compound	space group	system	method	remark	net magnetic moment μ [μB per atom]	expt.
ZnAg2Mn2O6	R-3	-	HSE12s	-	0.5	-
Mn3Ge	P63/mmc	-	SCAN+rVV10	-	1.3	Mn3Ge (D0_22, I4/mmm): saturation moment per atom 0.23 μB (298 K, composition Mn3.4Ge)
RuCoNi	P3m1	-	DFT-LDA	-	0.7	-
ordered MoReS1.5Te2.5	P3m1	-	GGA-PBEsol	-	0.0	-
CdCr2GeO6	R3	constrained to the CdCr2SnO6 lattice	GGA-PBEsol	-	0.6	-
LiRuSi2O6	R3	-	SOGGA	-	0.1	-
MnCoB2	Pmc21	-	PBEsol+SOC	-	0.5	Co0.5Mn0.5B (alloy, Pnma): saturation moment per atom 0.4245 μB (VSM)
FeGaI6	Cm	-	HSE06+D3	-	0.6	-
Fe3Mn2Pt4Au3	P2/m	constrained to the Fe3Mn2Pt4Ni3 lattice	GGA-PBEsol	-	0.8	-
Fe2Ir	Cmcm	-	N12	not the ground state	0.0	-
Gd2CN2O2	P-3m1	under biaxial strain of +1.5% in the (0001) plane, other dimensions fixed	PBEsol+U	-	2.0	-
Gd2MoO6	I-42m	at 16 GPa	M06-SX	-	1.6	-
MgMnTeO6	P312	pressure: 8 GPa	DD-r2SCANH	not the ground state	0.3	-
Ta2Fe3Co	R-3m	magnetic ordering: UUD	MVS	-	0.3	-
ZnMn2TiO6	R3	biaxial ε∥ = -0.75%, (0001) plane	rMS-RPBEl	-	0.2	-
Ni5O8	F-43m	-	GGA-PBEsol	-	0.0	-